Experiment gives Ca3SnO (Pm-3m) a = 4.834 Å (antiperovskite). DFT-PBEsol predicts that antiperovskite Ca3SnO (Pm-3m) has a unit-cell parameter a of 4.780 Å, a theoretical density of 3.877 g/cc and a mean nearest-neighbour (NN) spacing of 2.588 Å. r2SCAN+D3(BJ) predicts that C₁₂H₁₂Cl₄AuN₂ (P1̄) has a unit-cell parameter a of 6.773 Å, a lattice parameter b of 7.301 Å, a lattice constant c of 8.314 Å, a theoretical density of 2.420 g/cc, a mean nearest-neighbour (NN) spacing of 1.308 Å and a minimum distance from C to its nearest neighbors of 1.078 Å. HSE06+D3 gives ScBi3Sb2Te9 (P3m1) (-0.5% uniaxial strain along [11-20]) a unit-cell parameter a of 4.295 Å, a lattice constant c of 31.04 Å, a theoretical density of 6.933 g/cc, a mean nearest-neighbour (NN) spacing of 3.013 Å, a minimum distance from Te to its nearest neighbors of 2.867 Å and a distance from Te to its farthest first-shell neighbor of 3.283 Å. DFT (r2SCAN) gives Mn₂NiPd₃ (C2/m) (-0.8% uniaxial strain along [010]) a unit-cell parameter a of 8.265 Å, a lattice parameter b of 3.964 Å, a lattice constant c of 5.349 Å, a theoretical density of 9.500 g/cc, a mean nearest-neighbour (NN) spacing of 2.641 Å and a minimum distance from Mn to its nearest neighbors of 2.635 Å. Measurements on PdS (P42/m) find a density of 6.6 g/cm³ (298 K). DFT-PBEsol gives palladium sulfide (P6₃/mmc) a unit-cell parameter a of 3.587 Å, a lattice constant c of 5.648 Å, a theoretical density of 7.309 g/cc, a mean nearest-neighbour (NN) spacing of 2.506 Å, a minimum distance from Pd to its nearest neighbors of 2.506 Å and a distance from Pd to its farthest first-shell neighbor of 2.824 Å. DFT (r2SCAN) predicts that HfMo₂N₄V (P3m1) (+0.5% biaxial strain in the (0001) plane) has a unit-cell parameter a of 2.900 Å, a lattice constant c of 11.18 Å, a theoretical density of 9.734 g/cc, a mean nearest-neighbour (NN) spacing of 2.156 Å, a minimum distance from N to its nearest neighbors of 2.084 Å and a distance from N to its farthest first-shell neighbor of 2.254 Å. DFT (r2SCAN) predicts that Ru2CoPt4Cu (P4/mmm) has a unit-cell parameter a of 3.840 Å, a lattice constant c of 7.670 Å, a theoretical density of 16.23 g/cc and a mean nearest-neighbour (NN) spacing of 2.708 Å. When NaCN (cubic, Fm-3m) at ambient pressure is measured, the density is 1.6 g/cm³. DFT-PBEsol gives NaCN (Cc) (at 0.5 GPa) a unit-cell parameter a of 6.296 Å, a lattice parameter b of 3.804 Å, a lattice constant c of 8.395 Å, a theoretical density of 1.712 g/cc, a mean nearest-neighbour (NN) spacing of 1.598 Å and an average distance from the Na site to its 8 nearest neighbors of 2.717 Å. hybrid DFT (HSE06) gives Mg4Ge3Se5Te2 (R3m) (-2% biaxial strain in the (0001) plane) a unit-cell parameter a of 3.927 Å, a lattice constant c of 69.46 Å, a theoretical density of 5.184 g/cc, a mean nearest-neighbour (NN) spacing of 2.780 Å, a minimum distance from Se to its nearest neighbors of 2.742 Å and a distance from Se to its farthest first-shell neighbor of 2.816 Å. DFT-PBE gives Ga₄Nb₃Sn₂V₂ (Pmmn) a unit-cell parameter a of 5.489 Å, a lattice parameter b of 8.377 Å and a lattice constant c of 8.572 Å. DFT (r2SCAN) gives O₄VZr (P2/c) (spins alternating (001) planes) a unit-cell parameter a of 4.866 Å, a lattice parameter b of 5.157 Å, a lattice constant c of 5.024 Å, a theoretical density of 5.474 g/cc and a mean nearest-neighbour (NN) spacing of 1.897 Å. DFT (r2SCAN) gives Al₂FeSr (P2₁/m) a unit-cell parameter a of 4.175 Å, a lattice parameter b of 7.233 Å, a lattice constant c of 6.265 Å, a theoretical density of 3.675 g/cc, a mean nearest-neighbour (NN) spacing of 2.686 Å and a β (conventional cell) of 109.4 °. HSE06+D3 predicts that FeGaI₆ (Cm) (at 0.5 GPa) has a unit-cell parameter a of 13.38 Å, a lattice parameter b of 8.150 Å, a lattice constant c of 7.543 Å, a theoretical density of 4.271 g/cc, a mean nearest-neighbour (NN) spacing of 2.522 Å and a minimum distance from Ga to its nearest neighbors of 2.487 Å. DFT (r2SCAN) gives Rh6PdCu (C2/m) (+1.5% biaxial strain in the (001) plane) a unit-cell parameter a of 8.608 Å, a lattice parameter b of 11.55 Å, a lattice constant c of 7.493 Å, a theoretical density of 11.79 g/cc, a mean nearest-neighbour (NN) spacing of 2.646 Å and a minimum distance from Pd to its nearest neighbors of 2.676 Å. DFT (r2SCAN) gives ScAuIn5 (P4/mmm) a unit-cell parameter a of 4.752 Å, a lattice constant c of 7.259 Å, a theoretical density of 8.267 g/cc and a mean nearest-neighbour (NN) spacing of 2.934 Å. DFT (r2SCAN) predicts that Fe₃MnNi₃Pt (Imm2) (+0.5% biaxial strain in the (001) plane) has a unit-cell parameter a of 3.728 Å, a lattice parameter b of 3.744 Å, a lattice constant c of 14.05 Å, a theoretical density of 10.05 g/cc, a mean nearest-neighbour (NN) spacing of 2.529 Å and a minimum distance from Fe to its nearest neighbors of 2.501 Å. In experiments on C13H10N4O5 (C2), a = 20.95, b = 4.712, c = 6.715 Å (single crystal, single-crystal X-ray diffraction, on the paper's own axes). r2SCAN+D3(BJ) predicts that C13H10N4O5 (C2) has a unit-cell parameter a of 20.42 Å, a lattice parameter b of 4.721 Å, a lattice constant c of 6.635 Å, a theoretical density of 1.648 g/cc, a mean nearest-neighbour (NN) spacing of 1.148 Å and a β (conventional cell) of 107.8 °. DFT (r2SCAN) predicts that PtSi₄Ti₃ (Pm) (-0.75% uniaxial strain along [001]) has a unit-cell parameter a of 4.932 Å, a lattice parameter b of 3.722 Å, a lattice constant c of 6.411 Å, a theoretical density of 6.365 g/cc, a mean nearest-neighbour (NN) spacing of 2.468 Å and a minimum distance from Si to its nearest neighbors of 2.422 Å. hybrid DFT (HSE06) gives BiCsSSe (R3m) (-0.8% biaxial strain in the (0001) plane) a unit-cell parameter a of 4.224 Å, a lattice constant c of 24.80 Å, a theoretical density of 5.886 g/cc, a mean nearest-neighbour (NN) spacing of 3.037 Å, a minimum distance from Cs to its nearest neighbors of 3.464 Å and a distance from Cs to its farthest first-shell neighbor of 3.598 Å. DFT (r2SCAN) predicts that As₃La₄PPd₂Pt₂ (C2) (-1% biaxial strain in the (001) plane) has a unit-cell parameter a of 8.610 Å, a lattice parameter b of 14.91 Å, a lattice constant c of 9.247 Å, a theoretical density of 8.941 g/cc, a mean nearest-neighbour (NN) spacing of 2.688 Å and a minimum distance from As to its nearest neighbors of 2.502 Å. Experimentally, unstrained AgCu (amorphous) has a density of 9.75 g/cm³ (metallic glass). DFT (r2SCAN) predicts that AgCu (P21/m) (-1.5% uniaxial strain along [001]) has a unit-cell parameter a of 6.907 Å, a lattice parameter b of 2.817 Å, a lattice constant c of 6.829 Å, a theoretical density of 9.876 g/cc, a mean nearest-neighbour (NN) spacing of 2.576 Å and a minimum distance from Cu to its nearest neighbors of 2.505 Å. As measured, C12H6N2O2S (P21/c) has a = 4.43 Å (single crystal, 120 K, single-crystal X-ray diffraction, on the paper's own axes). HSE06+D3 predicts that C12H6N2O2S (P21/c) (at 6 GPa) has a unit-cell parameter a of 4.054 Å, a lattice parameter b of 20.07 Å, a lattice constant c of 10.38 Å, a theoretical density of 1.990 g/cc, a mean nearest-neighbour (NN) spacing of 1.211 Å and a minimum distance from H to its nearest neighbors of 1.076 Å. r2SCAN+rVV10 predicts that Mo₂Se₈TaW (P6̄m2) has a unit-cell parameter a of 3.347 Å, a lattice constant c of 26.12 Å, a theoretical density of 7.787 g/cc, a mean nearest-neighbour (NN) spacing of 2.548 Å, a minimum distance from Mo to its nearest neighbors of 2.538 Å and a distance from Mo to its farthest first-shell neighbor of 2.539 Å. DFT (r2SCAN) predicts that Cu₅Ta (P6̄2m) has a unit-cell parameter a of 4.489 Å, a lattice constant c of 4.344 Å, a theoretical density of 10.92 g/cc and a mean nearest-neighbour (NN) spacing of 2.577 Å.